First-principles data

compound & symmetry & system & measured & functional & remark & result \\
\hline
ScCuS2 & P3m1 & (11-20) surface plane, 7.4 Å thick & - & PBEsol & - & E_vac − E_CBM 3.64 eV \\
Mo2Co2Ni & I4/mmm & - & - & PET-OMat-S (machine-learned potential) & - & formation energy from the elements 0.13 eV per atom \\
zinc-blende SiGe & F-43m & - & - & PBEsol & - & atomic volume 21.3 Å^3/atom \\
wurtzite CdTe & P63mc & (10-10) surface plane, 8.1 Å thick & CdTe (F-43m): ionisation energy 5.72 eV & HSE06 & - & valence band maximum below the vacuum level 5.82 eV \\
TaNbSb2 & Imm2 & (010) surface plane, 3.7 Å thick & - & PBEsol & - & electron work function 4.87 eV \\
Ga4P2AsSb & R3m & (11-20) surface, 10.2 Å film & - & PBE & - & E_vac − E_CBM 4.14 eV \\
Ba2FeTaO6 & P4/mmm & nitrogen substitutional on oxygen (N_O) (next to 1 Ta), 16.7% N doping & - & PBEsol & - & net spin magnetization integrated over the cell 3.657 μ_B; maximum spin magnetic moment on a single atom 2.944 μ_B \\
Ta2NbGe4Si2 & - & (001) film, about 13 Å thick (on the ordered crystal's own axes) & - & LDA & - & density of states N(E) averaged over approximately EF ± 0.2 eV 0.682 states/eV per atom \\
GeSi2N4 & P21/m & (010) surface plane, 4.4 Å thick & - & HSE06 & - & theoretical E_gap 1.82 eV \\
InGa3Te2Se2 & P3m1 & mercury substitutional on gallium (Hg_Ga) (next to 1 Ga and 3 Se), 1 out of 12 & - & PBE+D3 & doubtful: it includes the strain energy of another functional's geometry & substitution energy E_sub 0.35 eV \\
Ga2AlAs2Sb & Cm & - & - & LDA & doubtful: the gap is so narrow that the bands may be inverted & me* 0.02 m₀ \\
ScAlN2 & P3m1 & (11-20) surface, 8.3 Å film & - & r2SCAN & - & γ_surf 1.55 J m-2 \\
Na4TaSb3O12 & P-1 & - & - & r2SCAN & - & theoretical E_gap 2.84 eV \\
AlCl3 & - & sheet, under +1% of biaxial strain in its plane & - & PBEsol+D3(BJ) & - & valence band maximum below the vacuum level 7.93 eV \\
antifluorite K2O & - & (110) surface plane, 4.5 Å thick & - & HSE06 & - & valence band maximum below the vacuum level 2.91 eV \\
NaBiTe2 & R3m & (11-20) surface plane, 5.2 Å thick & - & PBEsol & - & γ_surf 0.20 J m-2 \\
Ni2CuAl3 & Cmmm & - & - & EAM (force field) & without LO-TO splitting & highest optical phonon frequency at Γ 311 1/cm \\
InAlPSb & R3m & (11-20) surface plane, 4.2 Å thick & - & LDA & - & mean nearest-neighbour distance 2.438 Å; distance between the top and bottom atomic planes of the slab 3.186 Å; shortest interatomic distance 2.289 Å \\
YSeH & P-6m2 & neutral vacant selenium site (Va_Se), 24-atom host supercell, chemical potentials taken from the elemental phases & - & PBEsol & - & ΔEf 4.20 eV \\
CuGaSSe & Cc & (010) surface plane, 3.8 Å thick & bulk CuGaSSe (I-42d): band gap 2.08 eV (experimental value quoted from Samanta) & PBEsol & - & theoretical smallest direct gap 2.080 eV \\
FePS3 & C2/m & nanosheet, 2L & FePS3 (monoclinic layered, C2/m): work function 5.35 eV ((001) face, ARPES secondary electron cutoff) & PBE & - & electron work function 5.13 eV \\
InAl3N4 & P3m1 & neutral vacant indium site (Va_In), supercell size: 32 atoms & - & PBEsol & doubtful: the moment doesn't fit the electron count, so bands are partly filled on this k-mesh & net spin magnetization integrated over the cell 2 μ_B; maximum spin magnetic moment on a single atom 0.368 μ_B \\
In2GaP2As & Imm2 & - & - & LDA & - & atomic volume 23.8 Å^3/atom \\
TaNbAsP & P3m1 & (11-20) surface, 10.1 Å film & - & PBE & - & electron work function 4.12 eV \\